Computed values

Within PBE+D3(BJ), In2SeS (space group Cm, no. 8) is found to have a formation energy per atom of -0.55 eV per atom.
Zr3Ru2FeAs3 (space group Ima2, no. 46) was studied in DFT-PBE, where its formation energy per atom equals -0.82 eV per atom.
Sc3GaN4 (space group Pm, no. 6) was studied in rev-vdW-DF2, where its formation energy per atom equals -1.60 eV per atom.
Within MACE-MPA-0+D3(BJ) (machine-learned potential), Sc3AlO6 (space group Cm, no. 8) is found to have a formation energy per atom of -3.53 eV per atom.
Within MACE-MPA-0 (machine-learned potential), TiNbRu4 (space group F-43m) is found to have a formation energy per atom of -0.09 eV per atom.
TiNbMoSi6 (space group P2, no. 3) was studied in DFT-PBEsol, where its formation energy per atom equals -0.64 eV per atom.
Within RPBE, IrCu (space group Pm-3m, no. 221) is found to have a formation energy per atom of 0.33 eV per atom.
Within DFT-PBE, HfTi2VO8 (space group Pmmm, no. 47) is found to have a formation energy per atom of -2.94 eV per atom.
VPd3 (space group Pm-3m, no. 221) was studied in MACE-MPA-0 (machine-learned potential), where its formation energy per atom equals -0.23 eV per atom.
Within SevenNet-l3i5 (machine-learned potential), SrTi2HfO6 (space group R32, no. 155) is found to have a formation energy per atom of -2.94 eV per atom.
Within DFT (LDA), Ga7P6As (space group R3m) is found to have a formation energy per atom of -0.40 eV per atom.
NaCoTi3O8 (space group Cm, no. 8) was studied in PBE+U, where its formation energy per atom equals -2.90 eV per atom.
Within PBE+U, Eu2PrAlO5 (space group Cmc2_1, no. 36) is found to have a formation energy per atom of -3.38 eV per atom.
Ni6AlBi (space group Pmm2, no. 25) was studied in PET-OMat-S (machine-learned potential), where its formation energy per atom equals -0.09 eV per atom.
W2Si3 (space group Fmmm, no. 69) was studied in DFT-PBE, where its formation energy per atom equals 0.27 eV per atom.
Within DFT-PBEsol, HgZn4S3Se2 (space group R3m) is found to have a formation energy per atom of -0.61 eV per atom.
Within DFT-PBE, scandium arsenide (space group P6_3/mmc, no. 194) (starting model isostructural with NiAs) (remark: doubtful: it includes the strain energy of another functional's geometry) is found to have a formation energy per atom of -1.29 eV per atom. In experiments on ScAs (NaCl type, Fm-3m), the formation enthalpy is -272.7 kJ/mol, or -1.413 eV/atom (298 K).
Within DFT (LDA), Ga3As2Sb (space group P3m1, no. 156) is found to have a formation energy per atom of -0.24 eV per atom.
WGeO4 (space group Pmn2_1, no. 31) was studied in DFT-PBE, where its formation energy per atom equals -1.71 eV per atom.
In3NPAs (space group P3m1, no. 156) was studied in DFT-PBE, where its formation energy per atom equals 0.04 eV per atom.
Rb3Mn2O4 (space group Cmcm) was studied in PBE+U, where its formation energy per atom equals -1.70 eV per atom.
Pb2LaTaO6 (space group Amm2, no. 38) was studied in vdW-DF (remark: doubtful: it includes the strain energy of another functional's geometry), where its formation energy per atom equals -2.49 eV per atom.
AuIn4 (space group Ccce, no. 68) was studied in DFT-r2SCAN, where its formation energy per atom equals -0.16 eV per atom.
Within DFT-r2SCAN, Ga4P3As (space group Pm, no. 6) is found to have a formation energy per atom of -0.49 eV per atom.
Ti3V3C4Si2 (space group P3m1) was studied in DFT (LDA) (remark: doubtful: it includes the strain energy of another functional's geometry), where its formation energy per atom equals -0.76 eV per atom.
Within PET-OMat-S (machine-learned potential), ZrRuPdSi2 (space group I-4m2, no. 119) is found to have a formation energy per atom of -0.77 eV per atom.
Within MACE-MPA-0 (machine-learned potential), Ca2MgPbGe2 (space group I-4, no. 82) is found to have a formation energy per atom of -0.29 eV per atom.
Within DFT-PBE, AgY2Zn8In (space group Pmmm) is found to have a formation energy per atom of -0.25 eV per atom.
Ag5CuSn2 (space group Pmm2, no. 25) was studied in DFT-r2SCAN, where its formation energy per atom equals 0.06 eV per atom.
germanium dioxide (space group C2/c, no. 15) was studied in PW91, where its formation energy per atom equals -1.56 eV per atom. Experimentally, GeO2 (P3121) has a formation enthalpy of -550 kJ/mol (298 K, thermochemical tables).
Within MACE-MPA-0 (machine-learned potential), MnP-type palladium monosilicide is found to have a formation energy per atom of -0.55 eV per atom. Experimentally, it has a formation enthalpy of -57.8 kJ/mol.
Within DFT (LDA), PbBi2ZrO6 (space group R3, no. 146) (R3 atomic arrangement with 20% mixed pairs) is found to have a formation energy per atom of -2.09 eV per atom.